Li2HfF6 (P-31m): calculated and measured properties

Volume: calculated: r2SCAN+D3(BJ) 10.71 Å³/atom; r2SCAN-L 10.7 Å³/atom; WC 11.2 Å³/atom; r2SCAN+rVV10 10.68 Å³/atom; GGA-PBEsol 10.87 Å³/atom; DFT-LDA 10.22 Å³/atom; r2SCAN meta-GGA 10.85 Å³/atom; r2SCAN+SOC 10.85 Å³/atom; SevenNet-l3i5+D3(BJ) (machine-learned potential) 11.05 Å³/atom; SevenNet-l3i5 (machine-learned potential) 11.39 Å³/atom; r2SCAN0 10.68 Å³/atom; PET-OMat-S (machine-learned potential) 11.38 Å³/atom; HSE06 hybrid DFT 11.12 Å³/atom; GGA-PBE 11.47 Å³/atom | experiment: 11.06 Å³/atom (293 K, diffraction)
Lattice constant c: calculated: GGA-PBE 4.668 Å; HSE06 hybrid DFT 4.649 Å; GGA-PBEsol 4.605 Å; r2SCAN meta-GGA 4.62 Å | experiment: 4.637 Å (Li2ZrF6 type); 4.645 Å (293 K, diffraction)
Lattice constant a: calculated: HSE06 hybrid DFT 4.986 Å; GGA-PBEsol 4.952 Å; GGA-PBE 5.03 Å; r2SCAN meta-GGA 4.942 Å | experiment: 4.975 Å (293 K, diffraction); 4.969 Å (Li2ZrF6 type)